First-principles data

Compound & Symmetry & Theory & Volume [Å³ per atom] & experiment \\
\hline
orthorhombic RhPt$_{2}$As$_{4}$P$_{2}$ & Pbca & r2SCAN meta-GGA & 17.1 & - \\
Ta5C4N & I4/m & r2SCAN meta-GGA & 11.0 & - \\
orthorhombic Nd$_{2}$Ni$_{2}$In & Cmmm & r2SCAN meta-GGA & 22.0 & - \\
rhombohedral Zr$_{4}$C$_{3}$O$_{2}$ & R-3m & r2SCAN meta-GGA & 12.6 & - \\
β-InSe & - & vdW-DF3-opt2 & 29.7 & - \\
monoclinic Ti$_{3}$O$_{5}$ & C2/m & r2SCAN meta-GGA & 10.8 & volume = 10.93 Å³/atom (diffraction) \\
CoPt2Zn & I4/mmm & r2SCAN meta-GGA & 13.9 & - \\
monoclinic Bi$_{7}$RuO$_{8}$(NO$_{3}$)$_{8}$ & P2 & r2SCAN+rVV10 & 12.0 & - \\
Pb2OIF & Cmme & vdW-DF3-opt2 & 23.7 & - \\
KGdOF2 & Pnma & r2SCAN meta-GGA & 17.2 & - \\
rhombohedral MnHfO$_{3}$ & R-3 & r2SCAN meta-GGA & 12.1 & - \\
rhombohedral Ni$_{3}$V$_{2}$O$_{8}$ & R-3m & r2SCAN+U & 10.7 & Ni3V2O8 (Cmce): volume = 10.74 Å³/atom (diffraction) \\